Computed values

Calculations on trigonal ordered Sn$_{0.75}$Si$_{0.25}$O$_{2}$ in P3m1 with revPBE (remark: doubtful: it includes the strain energy of another functional's geometry) yield a ΔH$_{f}$ of -1.48 eV per atom. With rVV10, we obtain for TiNbN2 in P4/mmm (+2% uniaxial strain along [100], other dimensions held) a D(E) averaged from about 0.2 eV below to about 0.2 eV above E$_{F}$ of 0.510 states/eV per atom, a mean Fermi velocity ⟨v$_{F}$⟩ of 7.216 10⁵ m/s and an axial stress under uniaxial loading (tensile positive) of 8.197 GPa. Calculations on SiSn in Pmm2 with PBEsol yield a V/N of 26.8 Å³ per atom. With r2SCAN, we obtain for monoclinic ordered Hf$_{0.25}$Ti$_{0.75}$Si in P2$_{1}$/m a calculated band gap of 0.00 eV. Calculations on MgZrO3 in Cm with r2SCAN (remark: doubtful) yield an average electron effective mass of 1.46 m_0. With PBEsol, we obtain for cubic MnFeTi$_{4}$O$_{8}$ in F$\bar{4}$3m (+2% biaxial strain in the (001) plane) a V/N of 10.8 Å³ per atom. Calculations on hexagonal SmLuCl$_{6}$ in P$\bar{6}$ with PBEsol yield a magnetization M of 0.62 μB per atom. Experimentally, TaGe2 (P6222) has a volume of 15.79 Å³/atom (diffraction). Calculations on TaGe2 in P6222 with RPBE yield a V/N of 16.7 Å³ per atom.